First-principles data

Task: estimate the PBEsol with ACBN0's U's result for gamma-Ag2WO4 (Fd-3m) (on the r2SCAN structure).
Answer: theoretical energy gap 3.0 eV
In experiments on it, the band gap is 3.21 eV (powder, diffuse reflectance).

Task: estimate the r²SCANh result for hafnium indium carbide MAX phase.
Answer: average volume per atom 18 A^3/atom

Q: What does optB86b-vdW give for cobalt carbonate (#167)?
A: The unit cell dimension a is 4.658 Å and the length of lattice vector c is 14.723 Å.
Experiment gives it a = 4.658, c = 14.958 Å (calcite type (cobalticalcite), 299 K, X-ray diffraction).

Task: estimate the r²SCAN0 result for monoclinic gallium(III) sulfide (#9) (remark: without LO-TO splitting).
Answer: highest phonon wavenumber at q = 0 (without LO–TO splitting) 421 cm⁻¹
In experiments on Ga2S3 (Cc), the highest zone-centre phonon is 407 cm⁻¹ (powder, Raman scattering).

Q: What does OFR2 give for Heusler Ni2TiGa (#225)?
A: The average volume per atom is 12 A^3/atom.
Experimentally, Ni2TiGa (Fm-3m) has a volume of 12.71 Å³/atom (diffraction).

Q: What does GGA-PBE give for BaLa2ZnO5 (#140)?
A: The electronic part of the relative permittivity (εel) is 4.80.

Q: What does GGA-PBE give for molybdenum sesquisulfide (#11)?
A: The ΔHf is -0.7 eV/atom.
In experiments on it, the formation enthalpy is -407.1 kJ/mol (monoclinic, 298 K).

Task: estimate the GGA-PBEsol result for brannerite-type magnesium metavanadate.
Answer: average volume per atom 11 A^3/atom
Experiment gives it a volume of 11.28 Å³/atom (diffraction).

Q: What does BLYP give for strontium hafnate (#62)?
A: The ΔHf is -3.5 eV/atom.
As measured, it has a formation enthalpy of -1784 kJ/mol (298 K, Kubaschewski's thermochemical tables).

Q: What does r2SCAN meta-GGA give for barium hexaboride (#221)?
A: The binding energy per atom relative to free atoms is 6.10 eV/atom.

Task: estimate the HSE06+D3 result for orthorhombic strontium plumbate.
Answer: ΔHf -1.8 eV/atom
Experiment gives it a formation enthalpy of -949.4 kJ/mol (powder, 298.15 K, isoperibol solution calorimetry in 6M HCl).

Task: estimate the revPBE result for hexagonal iron germanide (#191) (remark: in its own antiferromagnetic order).
Answer: net spin moment 0.0 μB per atom
When FeGe (P213) is measured, the net moment is 0.5 μB/atom (on a bulk sample).

Task: estimate the optB86b-vdW result for scheelite-type CaMoO4 (I41/a).
Answer: incompressibility 82 GPa
Experimentally, it has a bulk modulus of 83 GPa.

Q: What does SCAN give for C15 HoRh2?
A: The average volume per atom is 17 A^3/atom.
In the lab, HoRh2 (Fd-3m) shows a volume of 17.06 Å³/atom (diffraction).

Q: What does r²SCANh give for holmium manganite (#185)?
A: The elastic constant C33 is 355 GPa, the elastic constant C44 is 108 GPa and the elastic constant C66 is 61.5 GPa.

Task: estimate the r2SCAN meta-GGA result for D022 VNi3 (I4/mmm).
Answer: ΔHf -0.2 eV/atom

Q: What does r²SCANh give for α-cobalt(II) iodide (#164) (at the r2SCAN+U+rVV10 geometry)?
A: The theoretical smallest valence-to-conduction band separation at the same k-point is 2.32 eV.

Q: What does HSE06+D3 give for rock-salt cesium fluoride (#225)?
A: The incompressibility is 27 GPa.
Measurements on CsF (Fm-3m) find a bulk modulus of 23.5 GPa (rock-salt).

Q: What does revPBE+D3 give for chalcopyrite cadmium silicon arsenide (#122)?
A: The electronic part of the relative permittivity (εel) is 12.8.
In the lab, it shows an electronic permittivity of 11.6 (in the basal plane).

Q: What does r2SCAN meta-GGA give for K2Ce(PO4)2 (#141)?
A: The ΔHf is -2.8 eV/atom.

Task: estimate the G₀W₀@HSE06 result for orthorhombic barium orthosilicate (based on the r2SCAN crystal structure).
Answer: theoretical energy gap 7.9 eV

Task: estimate the HSE06+D3 result for SrMgSnSe4 (Fdd2).
Answer: average volume per atom 27 A^3/atom
As measured, it has a volume of 28.47 Å³/atom (293 K, diffraction).

Task: estimate the r²SCAN+rVV10 result for CaWO4 (I41/a).
Answer: static dielectric constant ε0 10
As measured, it has a static permittivity of 10 (ceramic, microwave frequency).

Task: estimate the r²SCANh result for pyrite-type ruthenium dioxide.
Answer: theoretical energy gap 0.6 eV
In experiments on RuO2 (phase not stated), the band gap is 0 eV (metallic, no gap).